Co5Ni3Pt2 (Amm2, orthorhombic)
functional: DFT (r2SCAN)
average DOS within approximately ±0.2 eV of the Fermi level: 0.897 states/eV per atom
spin polarization ratio near the Fermi energy: -67.62 %
maximum site-projected spin moment: 2.012 μ_B

half-Heusler MnPtSn
functional: HSE03
average DOS within approximately ±0.2 eV of the Fermi level: 0.463 states/eV per atom
spin polarization ratio near the Fermi energy: -20.96 %
maximum site-projected spin moment: 4.330 μ_B
experiment: ordered moment = 3.52 μB (cubic half-Heusler, for Mn, 2 K, powder neutron diffraction)

Bi4Sb3Se (Pm, monoclinic)
functional: PBEsol+D3(BJ)
average DOS within approximately ±0.2 eV of the Fermi level: 0.499 states/eV per atom

GeInP (P6_3mc, hexagonal)
functional: DFT-PBEsol
average DOS within approximately ±0.2 eV of the Fermi level: 0.426 states/eV per atom

CrMoN2 (P-3m1, trigonal)
functional: DFT-PBEsol
average DOS within approximately ±0.2 eV of the Fermi level: 0.651 states/eV per atom
average Fermi velocity: 4.508 10⁵ m/s

Lu2Pd5PtSi (Cm, monoclinic)
functional: vdW-DF-cx
average DOS within approximately ±0.2 eV of the Fermi level: 0.289 states/eV per atom

Al8Co (I4/mmm, tetragonal)
functional: hybrid DFT (HSE06)
average DOS within approximately ±0.2 eV of the Fermi level: 0.443 states/eV per atom

B2 PtTi (Pm-3m, cubic)
functional: LAK
average DOS within approximately ±0.2 eV of the Fermi level: 1.225 states/eV per atom
average Fermi velocity: 4.311 10⁵ m/s

BSiTi3 (Cmcm, orthorhombic), at 6 GPa
functional: HSEsol
average DOS within approximately ±0.2 eV of the Fermi level: 0.448 states/eV per atom

BiHf5N4 (C2/m)
functional: DFT-PBEsol
average DOS within approximately ±0.2 eV of the Fermi level: 0.466 states/eV per atom

Co2FeSi (Fm-3m), +3.6% shear strain between [001] and [110]
functional: optPBE-vdW
remark: doubtful: the average over energy may be far from the value at the Fermi level itself, and can even change the other way
average DOS within approximately ±0.2 eV of the Fermi level: 1.206 states/eV per atom

Ag2AlBaSe4 (I222, orthorhombic)
functional: DFT-PBEsol
average DOS within approximately ±0.2 eV of the Fermi level: 0.342 states/eV per atom

Nb2TiWC4 (P3m1)
functional: DFT (LDA)
average DOS within approximately ±0.2 eV of the Fermi level: 0.546 states/eV per atom

AsInPSb (R3m, rhombohedral)
functional: r2SCAN+rVV10
average DOS within approximately ±0.2 eV of the Fermi level: 0.133 states/eV per atom

AsCuZn (P6_3mc, hexagonal), biaxial ε∥ = -3%, (11-20) plane
functional: vdW-DF-cx
average DOS within approximately ±0.2 eV of the Fermi level: 0.084 states/eV per atom

PPtY (P-6m2, hexagonal)
functional: hybrid DFT (HSE06)
average DOS within approximately ±0.2 eV of the Fermi level: 0.259 states/eV per atom
average Fermi velocity: 7.295 10⁵ m/s

AlCo3Cu2 (C2/m, monoclinic)
functional: DFT-PBEsol
average DOS within approximately ±0.2 eV of the Fermi level: 1.087 states/eV per atom
spin polarization ratio near the Fermi energy: -58.92 %
maximum site-projected spin moment: 1.595 μ_B

In2Se (P-3m1, trigonal)
functional: DFT-PBEsol
average DOS within approximately ±0.2 eV of the Fermi level: 0.308 states/eV per atom
average Fermi velocity: 9.036 10⁵ m/s
energy per atom referenced to the Pnnm structure: -63.01 meV/atom

Al2V3Mo2 (C2/m), on the lattice of Hf2V3Mo2
functional: hybrid DFT (HSE06)
remark: doubtful: a control may not isolate what it is meant to, or may not be quite as described
average DOS within approximately ±0.2 eV of the Fermi level: 0.598 states/eV per atom

Cu2Lu3MgRh3 (Amm2, orthorhombic), biaxial ε∥ = +1.6%, (001) plane
functional: OFR2
average DOS within approximately ±0.2 eV of the Fermi level: 0.434 states/eV per atom

Cu2NiTaTi (P4/nmm, tetragonal), biaxial ε∥ = -2.4%, (110) plane
functional: DFT-PBEsol
average DOS within approximately ±0.2 eV of the Fermi level: 0.577 states/eV per atom
E_strain: 18.30 meV/atom
average in-plane stress (σxx + σyy)/2 (tensile > 0): -8.755 GPa

Fe3Ir (P4/mmm, tetragonal), biaxial ε∥ = +1.2%, (001) plane
functional: WC
average DOS within approximately ±0.2 eV of the Fermi level: 0.809 states/eV per atom
average Fermi velocity: 3.073 10⁵ m/s
spin polarization ratio near the Fermi energy: -1.04 %
maximum site-projected spin moment: 2.696 μ_B

AgCdSr2 (P2_1/m, monoclinic)
functional: WC
average DOS within approximately ±0.2 eV of the Fermi level: 0.682 states/eV per atom

TaRu2 (P6422)
functional: DFT-PBEsol
average DOS within approximately ±0.2 eV of the Fermi level: 1.180 states/eV per atom